Calculated properties

With RPBE, we obtain for WC-type vanadium(III) nitride (P-6m2, No. 187) (remark: doubtful) a density of states within about 0.2 eV of the Fermi level of 0.155 states/eV per atom.

With B3LYP, we obtain for SnPbSeTe (Pmn21) a calculated smallest direct gap of 1.563 eV.

Calculations on orthorhombic manganese monotelluride (Cmcm, No. 63) (+3% biaxial strain in the (001) plane) with PBEsol yield a net moment of 0.00 μB/atom.

Calculations on tetragonal AlFeNi<sub>2</sub> (P4/mmm, No. 123) (+3% uniaxial strain along [001], other dimensions held) with revPBE yield a net moment of 0.88 μB/atom.

Calculations on marcasite-type ruthenium ditelluride (Pnnm, No. 58) with PBE+rVV10L yield a volume of 23.1 Å³/atom. Measurements on RuTe2 (Pnnm) find a volume of 22.66 Å³/atom (diffraction).

Calculations on TaSiC2 (P3m1) with LDA (remark: doubtful: it includes the strain energy of another functional's geometry) yield an energy of formation of 0.02 eV/atom.

Calculations on hexagonal MoS<sub>4</sub>W (P-6m2, No. 187) (+2.25% biaxial strain in the (0001) plane) with PBE+D3(BJ) yield a strain normal to the (0001) plane of -0.718 %.

With PBEsol, we obtain for orthorhombic BST 50/50 (Amm2, No. 38) a volume of 12.3 Å³/atom.

Calculations on hexagonal AlSn (P-6m2, No. 187) (-3% uniaxial strain along [0001]) with LDA yield a volume of 23.5 Å³/atom.

Calculations on a two-dimensional (2D) nanosheet of antimony tritelluride (+1.6% uniaxial strain along a shortest lattice vector) with HSE06@PBE yield an electron affinity of 4.28 eV.

With LDA, we obtain for cubic trimagnesium diantimonide (Pn-3m, No. 224) an energy of formation of -0.18 eV/atom. When Mg3Sb2 (P-3m1) is measured, the formation enthalpy is -68.1 kcal/mol.

With PBEsol, we obtain for orthorhombic BaO<sub>6</sub>SnSrTi (Pmmm, No. 47) a mean electron mass of 0.40 m_e.